Computed values

Within r2SCAN+rVV10, C16H14 (space group P21) is found to have a volume of 9.0 Å³/atom. In the lab, C16H14 (P21) shows a volume of 9.25 Å³/atom (100 K, diffraction).